Formula & Space group & System & Functional & Result & measured \\
\hline
hexagonal YPt2Sn & P63/mmc & - & r²SCAN & root-mean-square band velocity at E_F 6.39 10⁵ m/s; plasma energy along the a direction 5.37 eV; b-axis plasma frequency 5.37 eV; plasma energy along the c direction 3.25 eV & - \\
CsK(ClO4)2 & R-3m & (10-11) surface & r²SCAN & surface energy 0.2 J m⁻² & - \\
trigonal Er2NCl2 & P-3m1 & - & phonons alone in r2SCAN, at 300 K & mean free path of conduction electrons at 300 K with the r2SCAN meta-GGA 5.0 nm & - \\
(100)-oriented monoclinic Mn5O8 surface & C2/m & - & r2SCAN+U & surface energy 0.9 J m⁻² & - \\
orthorhombic Sr2CaO3 & Fddd & - & r²SCAN & volume 16 Å³ per atom & - \\
(11-22)-oriented hexagonal Sc5Si3 surface & P63/mcm & - & r²SCAN & work function Φ 3.5 eV & - \\
rhombohedral CdGaSbS & R3m & - & r²SCAN & calculated direct band gap 0.53 eV & - \\
trigonal CaIr2P2 & P3221 & - & r²SCAN & modulus of rigidity 55 GPa; Young's modulus 146 GPa & - \\
(100)-oriented monoclinic La2IrCu surface & P21/m & - & r²SCAN & surface energy 0.7 J m⁻² & - \\
Hg2SnGeP4 & I-4 & - & r²SCAN & density 6.23 g/cm3; energy relative to competing phases 23 meV/atom; E_coh per atom 2.71 eV atom⁻¹ & - \\
LaYZnAl3 & R3m & - & r²SCAN & density 4.95 g/cm3; energy relative to competing phases 39 meV/atom; E_coh per atom 3.88 eV atom⁻¹; electronic DOS g(E_F) 0.55 per eV per atom & - \\
orthorhombic BaZnF4 & Cmc21 & - & r²SCAN & volume 15 Å³ per atom & volume 14.79 Å³/atom (10 K, diffraction) \\
α-Ga4GeO8 & - & - & r2SCANh & volume 11 Å³ per atom & volume 10.84 Å³/atom (diffraction) \\
(01-18)-oriented rhombohedral Zr3TaFe8 surface & R3m & - & r²SCAN & surface energy 2.6 J m⁻² & - \\
orthorhombic Ho2Hg3Pb3 & Pmmm & - & r²SCAN & density 12.65 g/cm3; energy relative to competing phases 4 meV/atom; electronic DOS g(E_F) 0.46 per eV per atom & - \\
rhombohedral LuZnPO & R-3m & - & HSE & calculated direct band gap 1.85 eV & - \\